formula & system & functional & remark & highest zone-center phonon [cm-1] & measured \\
\hline
rock-salt CaS & at 2 gigapascals & GGA-PBE & without LO-TO splitting & 232 & CaS (Fm-3m) at ambient pressure: highest zone-centre phonon = 229 cm⁻¹ (single crystal, infrared reflection) \\